Computed values

1. Al1 C2 Sc1 Zn1 (space group P-4m2), at 12 GPa: PBEsol volume 12 Å³ per atom
2. Ga3 In1 Se2 Te2 (space group P3m1), +2% biaxial strain in the (0001) plane, other dimensions held: HSE06@PBE calculated band gap 0.3 eV
3. Fe3 Ru1 Si4 (space group R3): PBEsol lattice constant a 6.342 Å, lattice constant c 7.791 Å, density 6.994 g/cm³, mean distance to the nearest neighbour 2.286 Å
4. Sc3AlN4 (space group P4/mmm), +2.4% uniaxial strain along [110]: PBEsol mean transverse strain -0.488 %
5. Pb1 Si6 Sn1 (space group P-42m): MACE-MPA-0 (machine-learned potential) lowest optical phonon at the zone centre (negative if imaginary) 61.03 cm⁻¹
6. PbGeSSe (space group Pmn21), +1.5% shear strain between [001] and [100]: PBEsol (remark: doubtful) hole mass (harmonic mean over directions) 0.483 m_e
7. FePtPdNi (space group Pmmm), +2.4% biaxial strain in the (100) plane: EAM (force field) energy relative to the unstrained cell 2.794 meV/atom, mean in-plane stress, positive in tension 1.049 GPa
8. VHfZrNbO8 (space group I-4), at 3 GPa: r²SCAN+D3(BJ) largest spin moment on one atom 1.487 μB
9. Lu1 O7 Si2 Y1 (space group C2): PBE formation energy -3.2 eV per atom
10. B1 N6 Sc5 (space group P3m1): PBEsol (remark: doubtful) hole mass (harmonic mean over directions) 2.770 m_e
11. yttrium orthoniobate (space group P2/c), +2.4% biaxial strain in the (001) plane, other dimensions held: PBEsol mean distance to the nearest neighbour 1.981 Å, shortest distance from Y to its first shell of neighbours 2.303 Å, longest distance from Y to its first shell of neighbours 2.536 Å
12. C (space group Fd-3m), at 6 GPa: SCC-DFTB (tight binding) volume 6 Å³ per atom; vs experiment: C (Fd-3m) at ambient pressure: volume 5.67 Å³/atom (diffraction)
13. titanium (space group Im-3m): EAM (force field) (remark: doubtful: the cell is unstable against strain in DFT) shear modulus (Hill average) 30.45 GPa, Young's modulus (Hill average) 83.82 GPa, elastic constant C11 120.1 GPa, elastic constant C12 109.2 GPa, elastic constant C44 77.31 GPa, Poisson's ratio (Hill average) 0.376; vs experiment: shear modulus 15.3 GPa (β (bcc), 1273 K, average computed from measured single-crystal constants); Ti (P63/mmc): Young's modulus 116 GPa (ultrasonic pulse-echo), Poisson's ratio 0.32 (polycrystal, 295 K)
14. Ge1 Hf1 O7 Sc2 (space group Cm), -1% biaxial strain in the (001) plane: PBE energy relative to the unstrained cell 2.072 meV/atom, mean in-plane stress, positive in tension -2.187 GPa, hole mass (harmonic mean over directions) 3.289 m_e
15. artroeite (H2PbAlO2F3), -1.2% biaxial strain in the (001) plane: PBE volume 11 Å³ per atom; vs experiment: unstrained H2PbAlO2F3 (P-1): volume 11.03 Å³/atom (diffraction)
16. Ge1 S1 Se1, 2D sheet: PBEsol mean distance to the nearest neighbour 2.447 Å, height between the outermost atoms 3.044 Å, lattice constant a 3.474 Å, lattice constant b 6.034 Å, mean distance from the Ge site to its 6 nearest neighbours 2.478 Å
17. AsTe (space group P63/mmc), started as wurtzite: r²SCAN+D3(BJ) formation energy 0.4 eV per atom
18. ZrTi3Si4 (space group Pm), +2% biaxial strain in the (100) plane: PBEsol volume 16 Å³ per atom
19. Cu1 S3 Sc2 Se1 (space group P-6m2), +1.5% uniaxial strain along [11-20], other dimensions held: PBE+D3(BJ) magnetic moment 0.1 μB per atom
20. La2PN (space group P4/mmm): PW91 volume 24 Å³ per atom
21. Au1 Sb1 Sn2 Te5 (space group P3m1), on the lattice of Ge2SbAuTe5: rev-vdW-DF2 mean distance to the nearest neighbour 2.953 Å, mean distance from the Sn site to its 6 nearest neighbours 3.050 Å
22. S1 Se3 Ta1 W1 (space group P3m1), +0.75% biaxial strain in the (0001) plane: optB88-vdW density of states within about 0.2 eV of the Fermi level 0.438 states/eV per atom, energy relative to the unstrained cell 1.658 meV/atom, mean in-plane stress, positive in tension 1.642 GPa
23. Ba3 Sn2 (space group P43212), +1% uniaxial strain along [001], other dimensions held: PBE0@PBE calculated smallest direct gap 1.619 eV
24. Hf1 O9 Pb3 Ti2 (space group P4/mmm): PBEsol lowest optical phonon at the zone centre (negative if imaginary) -198.4 cm⁻¹